DFT results

Compound & Symmetry & System & Theory & Remark & Result & lab value \\
\hline
CaNiCuSi & P-6m2 & - & PET-OMat-S (machine-learned potential) & - & lowest q = 0 optical phonon frequency ν$_{opt}$ (minus sign if imaginary) 56.07 cm-1 & - \\
RbVN$_{2}$ & I-42d & - & r2SCAN & - & atomic volume 17 Å3/atom & - \\
RbNaZnS$_{2}$ & C2/c & - & mTASK & - & calculated band gap 5.5 eV & - \\
La$_{3}$TlIn & Imm2 & - & r2SCAN & - & atomic volume 33 Å3/atom & - \\
ordered Al$_{0.25}$In$_{0.75}$P & P-43m & - & WC & - & calculated lowest direct band-gap energy E$_{dir}$ 1.086 eV & Al0.25In0.75P (alloy, P63mc): band gap = 2.05 eV (nanostructure, 300 K, cathodoluminescence) \\
SrAgO2 & C2/m & +2.4% uniaxial strain along [001], other dimensions held & PBEsol & doubtful & mean electronic dielectric constant ε$_{∞}$ 10.49; static refractive index n(0) averaged over directions 3.238 & - \\
akimotoite (MgSiO3) & R-3 & +1.5% uniaxial strain along [1-100] & M06 & - & calculated lowest direct band-gap energy E$_{dir}$ 9.116 eV & unstrained MgSiO3 (enstatite, Pbca): band gap = 8.8 eV (300 K, normal-incidence specular reflectance) \\
CeCoGe$_{3}$ & Fmm2 & - & HSE06 & - & N(E) within ~0.4 eV of E$_{F}$ 0.559 states/eV per atom & - \\
Mn$_{2}$FePb & P4/mmm & - & r2SCAN & doubtful & atomic volume 17 Å3/atom & - \\
Ni$_{4}$AgAl$_{5}$ & P4/mmm & - & OFR2 & - & heat of formation -0.5 eV per atom & - \\
Cs3TaS2Po2 & Fmm2 & - & mBEEF & - & atomic volume 47 Å3/atom & - \\
MnTe & Cmc2$_{1}$ & - & optB88-vdW+U & - & max. atomic spin moment m$_{s}$ 4.534 Bohr magnetons & MnTe (hexagonal NiAs type, P63/mmc): ordered moment = 4.8 μB (for Mn, neutron diffraction) \\
Zn$_{5}$CdTe$_{6}$ & P31m & - & PBEsol & doubtful & low-frequency dielectric constant 11 & - \\
MgAl & Pm-3m & - & HSEsol & - & N(E) within ~0.2 eV of E$_{F}$ 0.316 states/eV per atom; Fermi-surface average of v$_{F}$ 14.71 10⁵ m/s & - \\
Sc$_{2}$ZnAl$_{3}$ & Pmm2 & - & HSE12s & - & N(E) within ~0.2 eV of E$_{F}$ 0.351 states/eV per atom & - \\
ordered SrZn$_{0.5}$Cd$_{1.5}$PbSi & C2 & - & HSE06 & - & heat of formation -0.2 eV per atom & - \\